First-principles data

compound & symmetry & method & remark & result & measured \\
\hline
Sc-Ta-Ru compound ScTaRu & Pmmm & LDA & - & electronic density of states near the Fermi level (within about 0.4 eV) 0.788 states/eV per atom & - \\
C$_{14}$H$_{12}$O$_{8}$S$_{4}$ & P-1 & rVV10 & doubtful: the cell isn't fully relaxed & average volume per atom 11.0 Å3/atom & volume 11.43 Å³/atom (100 K, diffraction) \\